Simulation summary

fcc Ni by GGA-PBE → bulk modulus B_0 196 GPa [expt.: bulk modulus = 190 GPa (polycrystal, 300 K)]
C₁₁Si (space group Cm, #8) by r²SCAN → formation energy from the elements 0.30 eV/atom
Co₃Fe₂Pt (space group Cmmm, #65), ε_[001] = -1%, uniaxial by GGA-PBEsol → maximum distance from Pt to its first-shell neighbors 2.868 Å, mean ε_trans 0.390 %
InNbO4 (space group P2/c) by GGA-PBE (remark: doubtful) → hole effective mass (harmonic mean over directions) 2.181 m_0
Al₄NiPtRu₂ (space group Pm, #6) by GGA-PBE → cell volume per atom 14.5 Å³/atom
BInNSb (space group P3m1, #156) by MACE-MPA-0 (machine-learned potential) → single-crystal elastic constant C44 9.40 GPa, ν_VRH 0.353, polycrystalline longitudinal sound velocity 3.448 km s⁻¹, isotropic aggregate V_S 1.643 km s⁻¹, Θ_D (elastic) 207.8 K
Ba₂C₆CdPt (space group Fm3̄m, #225) by LDA → electronic density of states near the Fermi level (within about 0.2 eV) 1.088 states/eV per atom
AlO₄ScZn (space group R3m, #160), biaxially strained by -2% in the (0001) plane by MACE-MPA-0 (machine-learned potential) → cell volume per atom 10.9 Å³/atom
AlBi₂O₆Ru (space group Fm3̄m, #225) by LDA (remark: doubtful) → magnetic moment 0.00 Bohr magnetons per atom
chalcopyrite As₂GeZn (space group I4̄2d, #122) by WC → cell volume per atom 22.8 Å³/atom [expt.: volume = 22.40 Å³/atom (diffraction)]
Mg2SnSe6O, sheet by GGA-PBE (remark: doubtful) → electron affinity (EA) 4.50 eV
ordered In₀.₇₅Ga₀.₂₅Se (space group I422, #97), constrained to the In₃GaTe₄ lattice by GGA-PBEsol → ⟨d_NN⟩ 2.862 Å, average distance from the Se site to its 2 nearest neighbors 2.648 Å
ordered CsGeCl₁.₅Br₁.₅ (space group P4mm, #99) by PET-OMat-S (machine-learned potential) → formation energy from the elements -1.37 eV/atom
Ti2TaNbN4 (space group P2/m), at 4 GPa by GGA-PBEsol → electronic density of states near the Fermi level (within about 0.2 eV) 0.432 states/eV per atom
Ru₂Ta₃ (space group P4/mmm, #123) by GGA-PBE → electronic density of states near the Fermi level (within about 0.2 eV) 0.952 states/eV per atom
BiGeSbTe₄, 2D slab by LDA → electron affinity (EA) 4.42 eV
ordered Sn₀.₅Ge₁.₅SiN₄ (space group Pm, #6), ε_[010] = -1.6%, uniaxial by GGA-PBEsol → lattice constant a 7.996 Å, cell length b 3.023 Å, lattice parameter c 8.093 Å, mass per unit volume 4.916 g/cm^3, ⟨d_NN⟩ 1.794 Å, shortest bond length from N to its first coordination sphere 1.704 Å
Mg₂O₃Zn (space group P3̄m1, #164), ε_[0001] = +1%, uniaxial by PET-OMAD-S (machine-learned potential) (remark: without LO-TO splitting) → ω_max(Γ) 602 cm⁻¹
Na2H2OSe (space group Pm), at 4 GPa by PBE+D3(BJ) → hole effective mass (harmonic mean over directions) 0.789 m_0
ordered Si₀.₅Ge₀.₅ (space group Cm, #8) by GGA-PBEsol (remark: without LO-TO splitting) → ω_max(Γ) 476 cm⁻¹ [expt.: Si0.5Ge0.5 (diamond-type random alloy, Fd-3m): highest zone-centre phonon = 490 cm⁻¹ (film, 300 K, Raman scattering)]
Janus SSeSn by PBE+D3(BJ) → formation energy from the elements -0.45 eV/atom
TiPdGe (space group P-62m), -1% uniaxial strain along [11-20] by GGA-PBEsol → electronic density of states near the Fermi level (within about 0.2 eV) 0.504 states/eV per atom, strain energy 0.903 meV/atom, uniaxial stress (+ tensile, − compressive) -1.694 GPa
hcp Cu (space group P63/mmc), +1% biaxial strain in the (11-20) plane by MEAM (force field) → lowest optical phonon frequency at Γ (imaginary shown as negative) 103.8 cm⁻¹
SiO2 (space group Pccn), +0.8% biaxial strain in the (100) plane by GGA-PBEsol → lattice constant a 4.694 Å, cell length b 8.158 Å, lattice parameter c 8.706 Å, mass per unit volume 2.394 g/cm^3, ⟨d_NN⟩ 1.619 Å, shortest bond length from Si to its first coordination sphere 1.614 Å [expt.: unstrained SiO2 (amorphous, fused quartz glass): density = 2.2 g/cm³ (293 K)]
MoS₄Sn (space group P6̄m2, #187), biaxially strained by -2% in the (0001) plane by LDA → cell volume per atom 18.2 Å³/atom
CuS₂Ta (space group P6₃mc, #186), biaxially strained by -3% in the (0001) plane by GGA-PBE → cell volume per atom 15.8 Å³/atom
CdS (space group F4̄3m, #216), constrained to the CdSe lattice by LDA → shear modulus (VRH average) 19.70 GPa, Hill Young's modulus E_H 50.45 GPa, single-crystal elastic constant C11 54.35 GPa, single-crystal elastic constant C12 30.19 GPa, single-crystal elastic constant C44 27.36 GPa [expt.: unstrained CdS (hexagonal, P63mc): shear modulus = 15 GPa (polycrystal, 293 K), Young's modulus = 42 GPa (polycrystal, 293 K)]
CdMnO₃ (space group I4/mcm, #140) by GGA-PBE → maximum spin magnetic moment on a single atom 2.591 μB
Hf₄N₅V (space group R3̄m, #166) by WC → electronic density of states near the Fermi level (within about 0.2 eV) 0.413 states/eV per atom
Li₂MgMn₃O₈ (space group R3̄m, #166), biaxially strained by -0.8% in the (0001) plane by GGA-PBE → lattice strain perpendicular to the (0001) planes 0.445 %
PtS₂Se₂Ta (space group C2/m, #12) by LDA → cell volume per atom 20.1 Å³/atom
N₈Sn₃Zr₃ (space group R3̄m, #166), constrained to the Zr₃Ge₃N₈ lattice by HSE06@PBE → calculated E_g^dir 3.255 eV